LaBiSc2O6 (P-3m1, #164); SevenNet-0 (machine-learned potential) (remark: without LO-TO splitting); highest phonon wavenumber at q = 0 (without LO–TO splitting): 680 cm⁻¹
InAlPSb (R3m, #160), at 3 GPa; PBE; calculated band gap: 0.3 eV
Si2GeSn (P3m1, #156), +1.5% uniaxial strain along [11-20]; PET-OMat-S (machine-learned potential); mean atomic volume: 25 Å³ per atom
SnSSe (P3m1, #156), +1.6% biaxial strain in the (0001) plane; PBE+D3(BJ); effective mass of electrons: 0.32 m_e
Ba3HfZrO7 (I4mm, #107), on the lattice of Sr3HfZrO7; LAK; calculated E_g (direct): 4.025 eV
CsLuMn2O6 (P-6m2, #187); MACE-MPA-0 (machine-learned potential); minimum optical phonon frequency ω_min at the Γ point (imaginary modes negative): -310.4 cm⁻¹
SrHfCu2Sb4 (P4mm, #99); PBE; mean atomic volume: 24 Å³ per atom
PbZrO2Se (P4/mmm, #123), at 20 GPa; PBE (remark: doubtful: the cells may differ in a second way, such as a distortion that only some of them made, so their differences needn't come from the stated change); effective mass of electrons: 0.17 m_e
Sb3B5N8 (Pmm2, #25), on the lattice of Al3B5N8; rev-vdW-DF2; mean nearest-neighbour distance: 1.485 Å; average distance from the Sb site to its 3 nearest neighbors: 1.899 Å
cubic tungstia; PBEsol (remark: without LO-TO splitting); highest phonon wavenumber at q = 0 (without LO–TO splitting): 576 cm⁻¹
ZnSiO3 (Imm2), -1% biaxial strain in the (010) plane; PBEsol; effective mass of electrons: 0.34 m_e
Mg2AgLi (Fm-3m, #225), at 8 GPa; LDA; mean atomic volume: 15 Å³ per atom
MgZnSe2 (Cm), +2.4% uniaxial strain along [001]; HSE06@PBE; calculated E_g (direct): 2.754 eV
BiAsSb6Se12 (Pm, #6); HSE03 (remark: doubtful: the gap is so narrow that the bands may be crossed or inverted); calculated E_g (direct): 0.086 eV
manganese(II) chromite (MnCr2O4) (I41md, #109), -1.5% biaxial strain in the (100) plane; PBEsol; highest spin magnetic moment among all atomic sites: 4.181 μ_B; ΔE vs. the undeformed cell: 3.820 meV/atom; mean in-plane normal stress in the tension-positive convention: -3.636 GPa
cubic potassium chlorostannate; LDA; mean atomic volume: 25 Å³ per atom; vs expt.: volume 27.64 Å³/atom (diffraction)
ZnIn2GeO6 (P-6m2, #187); PBEsol; mean atomic volume: 12 Å³ per atom
Pb3SnTe4 (P4/mmm, #123), -2.4% biaxial strain in the (001) plane; PET-OMAD-S (machine-learned potential); mean atomic volume: 31 Å³ per atom
rock-salt HfN (Fm-3m), +2.25% biaxial strain in the (001) plane; r2SCAN; mean atomic volume: 12 Å³ per atom; vs expt.: unstrained HfN (Fm-3m): volume 11.53 Å³/atom (diffraction)
AlP2N3 (Fmm2); rVV10; electronic DOS in a window of about ±0.2 eV centered on the Fermi energy: 0.172 states/eV per atom
beta-trigermanium tetranitride; PBE; static k value: 10; vs expt.: Ge3N4 (phase not stated): static permittivity 6.5 (film)
Sn5S3Se7 (P3m1), +3% biaxial strain in the (0001) plane; LDA; ΔE vs. the undeformed cell: 14.73 meV/atom; mean in-plane normal stress in the tension-positive convention: 3.032 GPa
Sc2InGaO6 (R3, #146), +3% uniaxial strain along [1-100], other dimensions held; r2SCAN; static k value: 18
MgCo2O3 (P3m1); rigid-ion Morse (force field); mean atomic volume: 12 Å³ per atom